At the DFT (r2SCAN) level, intermetallic Y2ZnAl in #225 shows a unit-cell edge length a of 7.181 Å.
According to DFT-PBEsol, LiNbO3-type MgTiO3 in R3c has an incompressibility of 171 GPa. In experiments on MgTiO3 (R-3), the bulk modulus is 161 GPa (single crystal, high-pressure single-crystal X-ray diffraction).
According to MACE-MPA-0 (machine-learned potential), intermetallic Mn3Fe2Co2 in #166 (remark: without LO-TO splitting) has a highest optical phonon frequency at Γ of 197 cm⁻¹.
According to DFT-PBEsol, ordered Rb0.5K2.5As in #156 (remark: without LO-TO splitting) has a highest optical phonon frequency at Γ of 137 cm⁻¹.
At the r²SCAN+rVV10 level, the (001) facet of MgHf2O5 (magnesium hafnium oxide) in #63 (slab thickness = 5.2 Å) shows an electron affinity (EA) of 1.9 eV.
According to DFT-PBEsol, Si_Ge (4-fold site) in LiLaGe2 (lithium lanthanum germanide) in #62 (on 1 of 16 sublattice sites) has a density of states N(E) averaged over approximately EF ± 0.4 eV of 0.291 states/eV per atom.
At the DFT-PBEsol level, the (100) surface of RhPd3 in I4/mmm (5.8 Å film) shows a work function φ of 5.2 eV.
At the PBEsol+D3 level, CdZn2S3 (cadmium zinc sulfide) in #36 (remark: doubtful: it includes the strain energy of another functional's geometry) shows an E_f of -0.8 eV atom⁻¹.
According to DFT-PBEsol, Cl_O (5-fold site) in Rb2Sb2Al2O7 in #164 (on 1 of 14 sublattice sites) (remark: doubtful: differences from other cells or methods may come from unequal k-meshes, smearings or other settings) has a maximum spin magnetic moment on a single atom of 0.074 Bohr magnetons.
According to DFT-PBEsol, MnAgIn2Se2S2 in #42 has a cell volume per atom of 25 Å³/atom.
According to r²SCAN+D3(BJ), Sb substituting for Sn in HgSnSe in P3m1 (1 in 9) has a calculated energy gap between occupied and unoccupied states of 0.000 eV.
According to DFT-PBEsol, the (001) facet of TaRhSi (tantalum rhodium silicide) in #62 (slab thickness = 10.9 Å) has an E_surf of 3.2 J/m^2.